DFT results

DFT-HSE06 run on Na2AcLuS4 (P2/m) finished: calculated smallest direct gap = 3.438 eV
DFT-HSE06 run on BeZnTe2 (R3m), under biaxial strain of -1.2% in the (0001) plane finished: calculated smallest direct gap = 3.018 eV
MN12-SX run on AlB3P3As (Pm) finished: calculated smallest direct gap = 1.261 eV
rSCAN run on RbK5P2 (P3m1), +1.5% biaxial strain in the (0001) plane, other dimensions held finished: calculated smallest direct gap = 0.473 eV
LC-ωPBE run on ferroelectric LiNbO3 (R3c), -1% biaxial strain in the (0001) plane finished: calculated smallest direct gap = 10.60 eV; vs experiment: unstrained LiNbO3 (R3c): smallest direct gap = 4.0 eV (single crystal, 298 K, direct transition)
DFT-HSE06 run on Zn3SeTe2 (Pmm2) finished: calculated smallest direct gap = 1.878 eV
SOGGA11-X run on InVO4-III, under +0.75% shear between [010] and [001] finished: calculated smallest direct gap = 7.027 eV
HSEsol run on ZnSnP2 (P-4m2), under biaxial strain of +2% in the (001) plane finished: calculated smallest direct gap = 1.109 eV; vs experiment: unstrained ZnSnP2 (I-42d): band gap = 1.68 eV
HISS run on LiZn2InSe4 (I-42m) finished: calculated smallest direct gap = 2.911 eV, hole mass (harmonic mean over directions) = 0.377 m_e, shear modulus (Hill average) = 23.27 GPa, Young's modulus (Hill average) = 60.60 GPa, elastic constant C11 = 68.34 GPa, elastic constant C12 = 40.65 GPa
evGW0@r2SCAN run on Be2Hg2STe3 (Pmm2), -2% biaxial strain in the (001) plane finished: calculated smallest direct gap = 1.043 eV
HSE06+D3 run on Sr2TeI2 (P-3m1) finished: calculated smallest direct gap = 4.102 eV
DFT-PBEsol run on ordered Cd0.5Zn0.5S0.5Se0.5 (P3m1), under biaxial strain of -1.6% in the (0001) plane finished: calculated smallest direct gap = 1.062 eV; vs experiment: Cd0.5Zn0.5S0.5Se0.5 (wurtzite, P63mc): band gap = 2.45 eV (film, 300 K, optical transmission)
MS1 run on RbO2Cl (Cmcm), on the lattice of CsO2Cl finished: calculated smallest direct gap = 3.601 eV
DFT-HSE06 run on Be3ZnSeTe3 (R3m) finished: calculated smallest direct gap = 2.465 eV
HSE12s run on SnZrI6 (R-3) finished: calculated smallest direct gap = 1.933 eV
DFT-PBEsol run on Cu2InScSe3S (P1) finished: calculated smallest direct gap = 0.900 eV
HISS run on In2BNP2 (Cm) finished: calculated smallest direct gap = 1.152 eV
DFT-HSE06 run on ordered LiGaSe1.5Te0.5 (C2), under biaxial strain of -1% in the (010) plane finished: calculated smallest direct gap = 2.962 eV
PBE0 run on K2AgCuTe2 (P-6m2) finished: calculated smallest direct gap = 2.024 eV
EV93 run on MgSnBr6 (R-3), +1.5% biaxial strain in the (0001) plane finished: calculated smallest direct gap = 1.541 eV
MVS run on Sb2STeSe (P2/m) finished: calculated smallest direct gap = 0.339 eV
GW (G0W0 from PBE) run on BeZn2CdS4 (P-42m) finished: calculated smallest direct gap = 3.319 eV
DD-r2SCANH run on ordered BeSnP1.5As0.5 (C2) finished: calculated smallest direct gap = 1.720 eV
DFT-PBEsol run on MgSiO3 (R32) finished: calculated smallest direct gap = 5.280 eV; vs experiment: MgSiO3 (enstatite, Pbca): band gap = 8.8 eV (300 K, normal-incidence specular reflectance)
r2SCAN+SOC run on ordered Cd0.2Hg0.4Zn0.4Se (I-4m2), +2% biaxial strain in (001), no Poisson relaxation finished: calculated smallest direct gap = 0.293 eV
B3PW91 run on BrF5 (Cmc21) finished: calculated smallest direct gap = 5.736 eV
HSE06+D3(BJ) run on CuAgAl2C2O2Cl8 (P1), uniaxially strained by +0.75% along [010] finished: calculated smallest direct gap = 5.467 eV
DFT (LDA) run on YAP (YAlO3), uniaxially strained by +2.4% along [100] finished: calculated smallest direct gap = 5.579 eV
PBE0 run on Ba2H3Br (P-3m1), under +4.5% shear between [11-20] and [1-100] finished: calculated smallest direct gap = 4.074 eV
DFT-HSE06 run on Cu2TiSTe2 (C2/m), on the lattice of Cu2ZrSTe2 finished: calculated smallest direct gap = 0.854 eV
HSE06+D3(BJ) run on SrThBr6 (C2/m), in the unit cell of CaThBr6 finished: calculated smallest direct gap = 5.003 eV
DFT (LDA) run on BaTiO3 (Amm2) finished: calculated smallest direct gap = 2.615 eV; vs experiment: BaTiO3 (tetragonal, P4mm): smallest direct gap = 3.05 eV (single crystal, 298 K, from k^2 extrapolation, optical absorption edge)